[vdW-DF2] Ba2SrSb2 (P-3m1), on the lattice of Ba2SrBi2: computed bandgap energy = 0.42 eV
[hybrid DFT (HSE06)] ZnTe (zinc telluride) (No. 216), +1.5% shear strain between [110] and [001]: computed bandgap energy = 2.18 eV [experiment: unstrained ZnTe (F-43m): band gap = 2.26 eV]
[hybrid DFT (HSE06)] NaLaTe₂ (No. 166): computed bandgap energy = 2.08 eV
[hybrid DFT (HSE06)] CdLuAsS (R3m), on the lattice of CdInAsS: computed bandgap energy = 1.69 eV
[DFT (r2SCAN)] orthorhombic perovskite lanthanum yttriate, +2.4% biaxial strain in the (001) plane: computed bandgap energy = 4.95 eV
[HSEsol+SOC] Ta₂Al (No. 194): computed bandgap energy = 0.00 eV [experiment: Ta2Al (P42/mnm): band gap = 0 eV (metallic, no gap)]
[AM05] FrNS₃ (No. 160): computed bandgap energy = 0.00 eV
[hybrid DFT (HSE06)] Y₆Ge₂Te₃Se (No. 5): computed bandgap energy = 0.00 eV
[DSH] ordered Cs₀.₂₅Rb₀.₇₅I₂ (No. 8): computed bandgap energy = 2.10 eV
[rVV10] Li₂TeIBr₅ (No. 8), +2% uniaxial strain along [100]: computed bandgap energy = 1.73 eV
[DSH] SrCaAsBr (R3m): computed bandgap energy = 2.50 eV
[PBEsol+D3] Sr₄Zn₂SbAsBi₂ (No. 8) (remark: doubtful: the gap is so narrow that the bands may be crossed or inverted): computed bandgap energy = 0.08 eV
[DFT (r2SCAN)] sphalerite zinc monoselenide, -3% uniaxial strain along [001]: computed bandgap energy = 1.80 eV [experiment: unstrained ZnSe (F-43m): band gap = 2.8 eV (0 K)]
[DD-RSH-CAM] Fr₂AgAsCl₆ (No. 225), +2.4% biaxial strain in the (001) plane: computed bandgap energy = 2.97 eV
[hybrid DFT (HSE06)] NbZrTa₂N₄ (No. 25), on the lattice of HfZrTa2N4: computed bandgap energy = 0.00 eV
[rev-vdW-DF2] In₂HfCl₂Br₄ (No. 12): computed bandgap energy = 2.59 eV
[hybrid DFT (HSE06)] Mg₂ZnCdTe₄ (No. 82): computed bandgap energy = 2.54 eV
[DFT (PBEsol)] ZnYScAl (No. 216): computed bandgap energy = 0.00 eV
[HISS] RbBrF₂ (No. 194), -2% biaxial strain in the (0001) plane: computed bandgap energy = 5.42 eV
[DD-r²SCANH] Ce₂N₂Se (No. 164), -1% biaxial strain in the (0001) plane: computed bandgap energy = 1.74 eV
[DFT-LDA] Ba₂CaC₃N₆ (No. 12): computed bandgap energy = 2.87 eV
[DD-PBE0] Au₂Ga₂SeS₃ (No. 8): computed bandgap energy = 2.59 eV
[DFT (r2SCAN)] B19 WIr, -2.25% biaxial strain in the (010) plane, other dimensions held: computed bandgap energy = 0.00 eV
[HSEsol+SOC] IrPdCuGa (No. 216), +2% biaxial strain in the (001) plane: computed bandgap energy = 0.00 eV
[optB86b-vdW] TaVSn (No. 74): computed bandgap energy = 0.00 eV
[hybrid DFT (HSE06)] SiSeS (No. 24): computed bandgap energy = 3.56 eV
[AM05] Ti2YS (R3m): computed bandgap energy = 0.00 eV
[DFT (PBEsol)] CaC₂N₂SeS (No. 2) (remark: doubtful: it relaxed to a cell whose proportions differ from the given one's by over 8%): computed bandgap energy = 2.95 eV
[HSEsol] CaZn₃SeTe₃ (No. 160), -0.8% biaxial strain in the (0001) plane: computed bandgap energy = 2.10 eV
[hybrid DFT (HSE06)] MgSiO3 (R32): computed bandgap energy = 7.25 eV [experiment: MgSiO3 (enstatite, Pbca): band gap = 8.8 eV (300 K, normal-incidence specular reflectance)]
[DFT-LDA] Ru2Al3 (I4/mmm), +3.38% shear strain between [100] and [001]: computed bandgap energy = 0.00 eV
[r²SCANh] NaSrAs (No. 216): computed bandgap energy = 2.23 eV